r²SCAN run on scandium aluminate in R3c finished: mean atomic volume = 9.8 Å3/atom; vs expt.: ScAlO3 (Pnma): volume = 9.30 Å³/atom (283 K, diffraction)
PET-OMat-S (machine-learned potential) run on AlMg in Fd-3m finished: formation energy per atom = 0.07 eV/atom
PBE run on α-sodium aluminate, +2.4% biaxial strain in the (0001) plane, other dimensions held finished: electron band mass = 0.37 m0
PET-MAD-S 1.6 (machine-learned potential) run on CdPb3Se4 in C2/m, +1.5% biaxial strain in the (100) plane finished: E(ε) − E(0) = 2.276 meV/atom, ⟨σ_∥⟩ (tension positive) = 0.908 GPa
GW (G0W0 from PBE) run on GaCsF4 in I-4m2 finished: calculated E_g = 9.79 eV
HSE06 run on zirconia in P4_2/nmc, +1.5% biaxial strain in the (001) plane finished: calculated minimum direct band gap = 5.522 eV; vs expt.: ZrO2 (tetragonal, P42/nmc): smallest direct gap = 5.87 eV (film, nanostructure, 5 nm layers in Al2O3 nanolaminate, Al2O3 absorption subtracted, optical transmission and reflection)
revTPSS run on RuGe2 in Cmce (remark: doubtful: it includes the strain energy of another functional's geometry) finished: formation energy per atom = -0.18 eV/atom
BLYP run on zinc metatitanate in Pm-3m, at 8 GPa (remark: doubtful) finished: DOS within ~0.2 eV of E_F = 0.086 states/eV per atom
r²SCAN run on Al2GeSiO7 in Cm finished: formation energy per atom = -2.77 eV/atom
HSE06@PBE run on Sr2ZrSnO6 in P4/mmm finished: calculated minimum direct band gap = 4.405 eV
PBE run on cubic zirconium nitride finished: DOS within ~0.2 eV of E_F = 0.339 states/eV per atom, mean Fermi speed = 10.06 10⁵ m/s, G_H = 150.5 GPa, polycrystalline Young's modulus (Hill) = 376.0 GPa, elastic constant C11 = 533.4 GPa, elastic constant C12 = 107.7 GPa; vs expt.: shear modulus = 157 GPa (cubic rocksalt), Young's modulus = 510 GPa (fcc), C11 = 471 GPa (rock salt), C12 = 88 GPa (rock salt)
r²SCAN run on ordered Cd0.2Hg0.4Zn0.4S in Imm2, +0.75% biaxial strain in the (010) plane finished: unit cell dimension a = 4.032 Å, unit-cell parameter b = 20.22 Å, c = 5.716 Å, crystallographic density D_x = 5.735 g/cm3, avg. NN distance r_NN = 2.420 Å, shortest Hg nearest-neighbour distance = 2.560 Å
PW91 run on In2GeSiO7 in Cm (remark: doubtful: it includes the strain energy of another functional's geometry) finished: formation energy per atom = -1.91 eV/atom
MACE-MPA-0 (machine-learned potential) run on CuInO in P4_222 finished: lowest ω_opt(Γ) (< 0 if imaginary) = -71.38 1/cm
rVV10 run on 2H-MoTe2 in P63/mmc, +1.2% uniaxial strain along [1-100] finished: mean atomic volume = 26.8 Å3/atom; vs expt.: unstrained MoTe2 (P63/mmc): volume = 24.96 Å³/atom (diffraction)
r2SCAN+D3(BJ)-ATM run on ordered MgS0.5Se0.5 in P-4m2 finished: G_H = 19.08 GPa, polycrystalline Young's modulus (Hill) = 51.41 GPa, elastic constant C11 = 88.73 GPa, elastic constant C12 = 30.88 GPa, elastic constant C13 = 49.22 GPa
LDA run on hexagonal boron nitride, -2.4% uniaxial strain along [1-100] finished: E(ε) − E(0) = 13.88 meV/atom, applied uniaxial stress (σ > 0 for tension) = -21.31 GPa
MACE-MPA-0+D3(BJ) (machine-learned potential) run on CdCl2 in P-4m2 finished: relative total energy (R-3m phase taken as zero) = 90.12 meV/atom
Tersoff (force field) run on SiGe in Cm, +3% uniaxial strain along [100] finished: E(ε) − E(0) = 7.323 meV/atom, applied uniaxial stress (σ > 0 for tension) = 3.390 GPa
r²SCAN run on InLi in Pm-3m, on the lattice of LiPb finished: bulk modulus = 18 GPa; vs expt.: unstrained InLi (Fd-3m): bulk modulus = 47 GPa
HSE06 run on Bi2ScSbSe2Te4, sheet, +3% biaxial strain in its plane finished: calculated E_g = 1.22 eV
PBEsol run on MoTa in Cmmm, +3.6% shear strain between [100] and [010] finished: DOS within ~0.2 eV of E_F = 0.715 states/eV per atom, mean Fermi speed = 6.581 10⁵ m/s
GFN1-xTB (tight binding) run on Ti2CN in R-3m, +3% biaxial strain in the (0001) plane, other dimensions held finished: E(ε) − E(0) = 30.45 meV/atom, ⟨σ_∥⟩ (tension positive) = 15.20 GPa
SevenNet-l3i5 (machine-learned potential) run on CuSrBaO3 in Imm2, -1.5% biaxial strain in the (001) plane finished: mean atomic volume = 16.0 Å3/atom